compound & space group & experiment & functional & bulk modulus [GPa] \\
\hline
L12 titanium trialuminide & Pm$\bar{3}$m & TiAl3 (I4/mmm): bulk modulus = 97 GPa (ultrasonic pulse echo) & EAM (force field) & 50 \\